Computed values

ωB97M-V//ωB97X-D3(BJ) predicts that gaseous Rh(SiH3)(CO)4 (name: tetracarbonyl(silyl)rhodium) (remark: not checked against measurements) has a vertical IP of 8.87 eV, a first adiabatic ionization energy of 7.83 eV, an adiabatic electron affinity E_ea of 0.84 eV and a vertical detachment energy (VDE) of the anion of 1.76 eV.

r2SCAN + T-matrix predicts that germanium at the silicon position (Ge_Si) in 4H-SiC (space group P6_3mc) (4H polytype, Si(h) site, q = 0) (remark: not checked against measurements) has a resonance frequency for phonon scattering of 6.2 THz.

r2SCAN+rVV10 predicts that tetragonal (P42/nmc) Hf0.5Zr0.5O2 with Ge on 6.25% of the cation sites (clamped to the polar phase's (111) plane at +2% biaxial strain, in its own lowest orientation, one quasi-random Hf15Zr15Ge2O64 cell) (remark: the tetragonal cell is distorted, and is tetragonal only on average) has a CN_eff(Ge) of 4.0, a mean interatomic distance from Ge to its bonded neighbors of 1.793 Å, a CN_eff(Hf) of 6.2, a mean interatomic distance from Hf to its bonded neighbors of 2.117 Å, a CN_eff(Zr) of 6.6 and a mean interatomic distance from Zr to its bonded neighbors of 2.148 Å.

LAK ΔSCF on r2SCAN geometries predicts that an In atom (with a share of the trapped electrons; neighbours O at 2.16, 2.16, 2.32 and 2.52 Å; nearest metal Ga at 2.70 Å; 1.8 Å from the defect) at an O vacancy (charge 0; the missing O was bonded to 2 In and 1 Ga; nearest metals Ga at 1.6 Å, In at 1.8 Å, In at 2.4 Å, Ga at 3.4 Å and In at 3.6 Å) in amorphous InGaZnO4 of low density (4.75 g/cm³) (remark: not checked against measurements; a learned potential made the glass) has an In 3d binding energy relative to the average for indium in the defect-free film of 0.18 eV.

r2SCAN+rVV10//rev-vdW-DF2 gives adsorbed RuCl2(CO)2 on Ru(0001) (remark: the same calculation in rev-vdW-DF2 missed its lab check) a formation energy w.r.t. Ru(s) + CH4(g) + H2O(g) + HCl(g) + H2(g) of -0.19 eV.

r2SCAN+rVV10//rev-vdW-DF2 predicts that CHCO on Rh(111) with 6.0 preadsorbed O atoms per nm² (periodic surface cell of 1.01 square nanometres) (remark: the same calculation in rev-vdW-DF2 missed its lab check on clean surfaces; the slab's lower magnetic state isn't used) has a formation energy w.r.t. CH4(g) + H2O(g) + H2(g) of 3.24 eV and a weakening of adsorption relative to the clean surface (positive if weaker) of 0.53 eV.

PBEsol + non-self-consistent spin-orbit coupling on rescaled r2SCAN geometries gives a free-standing 1.75 nm thick (0001) film of MoP (space group P-6m2) (11 atomic layers, both faces P-terminated, 300 K, current along [11-20]) (remark: not checked against measurements) a ballistic-limit G/W of 11.6 G₀/nm, a Sharvin conductance per unit cross section G_Sh/A of 0.517 ×10¹⁵ S/m², a ratio of ballistic conductance per cross-sectional area to that of the bulk of 0.825 and a σ/σ_bulk (same constant τ) of 0.513.

r2SCAN on HSE06 geometries gives a vacancy of Zr in HfZrO4 (space group Pc) (polar orthorhombic phase, Hf and Zr in alternate (001) planes, charge -1, spin 1/2, about C1 symmetry, nucleus: O with 1 O at 1.32 Å and 1 Hf at 2.39 Å, part of the defect and with the most spin) (remark: the state is in doubt) an e²qQ/h for ¹⁷O of 16.4 MHz and an atomic spin population (Voronoi partitioning) of 0.579 electrons.

RPBE//r2SCAN+rVV10 predicts that the etch step (*O)2TiF2 + HF(g) → (*O)TiF3 + *OH (HF breaking the Ti-O back bond; once the site has reacted with 1 HF; Ti in place of the reacting Si atom; the site also has a dative bond to *OH) on α-cristobalite SiO2 cut along the (101) plane and hydroxylated to 4.9 Q³ Si–OH groups per nm² (lateral cell size: 1.63 nm²) (remark: r2SCAN+rVV10 missed its lab check on barriers) has an activation barrier relative to the adsorbed reactants of 0.70 eV, a barrier height relative to the separated reactants of 0.31 eV and an E_a,rev (from an intermediate) of 0.34 eV.

transition-state theory on optB88-vdW//r2SCAN+rVV10 predicts that the reaction Ru(PhEt)(Et-chd) → Ru(PhEt)* + Et-chd* (Ru(PhEt)(Et-chd) = (1-ethyl-1,4-cyclohexadiene)(ethylbenzene)ruthenium) at a full inhibitor layer of butanal (bound by butanal → C4H7O* + ½ H2; 5.6 per nm²), less one molecule per cell, on clean (100)-oriented TiN surface (supercell area 1.78 nm², p_gas = 10 Pa) (remark: not checked against measurements; a structure isn't fully relaxed; from a constrained structure, not a true saddle; with estimated vibrations) has a log10(k/s⁻¹) from the adsorbed state at 250 °C of -35.3.

r²SCAN predicts that S on N's site in β-Si3N4 (space group P63/m) (charge -3, on the N site with 3 Si at 1.73 to 1.74 Å, atom: S with 2 Si at 2.20 to 2.27 Å and 4 N at 2.64 to 2.81 Å, part of the defect) has a ground-state Bader charge of S of -1.39 e.

r2SCAN + SOC + Boltzmann transport with a constant mean free path gives L12 Pd3Pb (after r2SCAN structural relaxation) (remark: the same calculation in r2SCAN missed its lab check) a Hall carrier density at 295 K from the absolute value of the average Hall coefficient of 0.0763 ×10²² cm⁻³ and a Hall mobility μ_H at 295 K per nanometer of mean free path of 10.4 cm2/V·s.

HSE06 on r2SCAN geometries predicts that an O atom (neighbours Ga at 1.85 Å (which has 4 O), In at 2.09 Å (5 O), In at 2.17 Å (5 O); 2.74 Å from the defect) at an O vacancy holding one H (charge -1; as H on metal; the missing O was bonded to 2 In, 1 Ga and 1 Zn; nearest metals In at 1.5 Å, In at 1.8 Å, In at 2.6 Å, In at 2.8 Å and Ga at 3.4 Å) in amorphous In-Ga-Zn oxide (In:Ga:Zn = 2:3:1) (remark: such values missed their lab check; a learned potential made the glass; metals trap two of the electrons, and in HSE06 such forms are almost never as stable as charge +1) has a ¹⁷O C_Q of 6.02 MHz and a quadrupolar asymmetry of 0.23.

PBEsol ΔSCF on HSE06 geometries predicts that an O atom (bonded to 2 Si at 1.60 to 1.64 Å with an angle of 146°; 3.2 Å from the defect's centre; 0.8 Å into the amorphous SiO2 from the interface) at a Si dangling bond (backed by two Si and one Ge, a model of the Pb1 centre) (charge -1; 0.7 Å into the Si0.75Ge0.25 from the interface) in a stack of SiO2/strained-Si0.75Ge0.25(001) (in-plane lattice constant of Si) (remark: atoms' shifts narrowly missed their lab check; one small model of the interface; the alloy is an ordered stand-in) has an oxygen 1s binding energy minus its average over the interior of the amorphous SiO2 lacking the defect of -1.25 eV, an initial-state (IS) core-level shift ΔE_IS of O 1s, with the mean binding energy inside the defect-free amorphous SiO2 taken as zero of -0.51 eV and an O 1s binding energy shift arising from final-state effects, relative to the average line inside the amorphous SiO2 in the absence of the defect of -0.74 eV.

r2SCAN-D4//ωB97X-D3(BJ) gives the gas-phase dissociative ionization e⁻ + HfMe3 → HfMe2 + CH3⁺ + 2 e⁻ (remark: not checked against measurements; the spin-orbit correction may lower a closed shell slightly too much) a thermodynamic threshold (T = 0 K) of 13.26 eV.

HSE06 on r2SCAN geometries gives 1/3[-12-10](10-10) slip in CdSe (space group P6_3mc) (interplanar spacing 2.51 Å at the slip plane) (remark: not checked against measurements) an unstable stacking fault energy γ_usf with in-plane relaxation also allowed of 485 mJ/m².

ωB97M-V//ωB97X-D3(BJ) predicts that gaseous GeH2(NHMe2) (name: (dimethylamine)dihydridogermanium) has a ΔE for cation relaxation from the neutral equilibrium structure of -0.66 eV.

HSE06-D3(BJ)//r2SCAN+rVV10 predicts that the reaction Si2H6(g) + H* → SiH3* + SiH4(g) (exchange with a surface group; the molecule's Si atom gives one of its own H atoms to the leaving group, and takes the surface's) at a surface Si atom on Si0.5Ge0.5(001) 2×1, H-covered, strained to Si, −2.0% (2.36 nm² simulation cell) (remark: not checked against measurements; one random arrangement of the alloy) has an activation barrier relative to the adsorbed state of 1.88 eV, a transition state energy with respect to the isolated reactants of 1.32 eV, a reverse activation energy from the adsorbed products of 1.95 eV and an overall reaction barrier, maximum energy rise from any state to a subsequent state, including product desorption of 1.88 eV.

transition-state theory on rev-vdW-DF2//r2SCAN+rVV10 gives the reaction H* + H* → H2(g) (recombinative desorption) at two bonded surface atoms (Ga-H and N-H) on otherwise bare GaN (10-10) face strained −3.0% parallel to the surface (1.24 nm² simulation cell) (remark: r2SCAN+rVV10 missed its lab check on barriers) a log10 of the rate coefficient for crossing the barrier, in s⁻¹, at 700 °C of 1.1, a log10 of the rate coefficient for crossing the barrier, in s⁻¹, at 900 °C of 3.3 and a log10 of the rate coefficient for crossing the barrier, in s⁻¹, at 1100 °C of 4.8.

LAK ΔSCF on r2SCAN geometries gives a Ga atom (with a share of the trapped electrons; neighbours O at 1.91, 1.99 and 2.05 Å; nearest metal In at 3.09 Å; 1.56 Å from the defect) at an O vacancy holding one H (charge -1; as H on metal; the missing O was bonded to 3 In and 1 Ga; nearest metals Ga at 1.6 Å, In at 2.2 Å, In at 2.4 Å, In at 2.5 Å and Ga at 3.4 Å) in amorphous 2:1:2 indium-gallium-zinc oxide (remark: not checked against measurements; a learned potential made the glass; the structure isn't a minimum in HSE06; it may ionize in a larger cell; metals trap two of the electrons, and in HSE06 such forms are almost never as stable as charge +1; without the cell's charged background, about 0.2 eV higher per unit of positive charge) a Ga 2p binding energy relative to the average for gallium in the defect-free film of -0.63 eV.

optB88-vdW//rev-vdW-DF2 predicts that the reaction cyclo[CH(SiI)CHCHCHCH]* → (Cp)* + SiI* on Si-terminated PtSi(011) (axes b < a < c) (remark: the same calculation in rev-vdW-DF2 missed its lab check) has an activation energy from the adsorbed reactant of 0.67 eV.

LDA predicts that cubic rocksalt (B1) AlN with zinc and vanadium substituting 25% and 12.5% of the cations, respectively (zero external stress, random alloy modelled by one Al30Zn12V6N48 SQS) (remark: not checked against measurements) has a cell parameter a of 4.094 Å.

r²SCAN gives B2 RuAl a unit-cell edge length a of 2.983 Å. In experiments on it, a = 2.992 Å (diffraction).

PBEsol on HSE06 geometries predicts that the vacancy–magnesium complex (Vac_Zn–Mg_Zn) in zincite (ZnO) (charge -1, spin 1/2, about Cs symmetry, nucleus: Zn with 4 O at 1.96 to 1.98 Å, 3.55 Å from the atom with the most spin) (remark: the isotropic part lacks core polarization) has an isotropic hyperfine coupling constant of ⁶⁷Zn of -2.93 MHz and a ⁶⁷Zn dipolar hyperfine coupling T (A∥ = a_iso + 2T) of -0.43 MHz.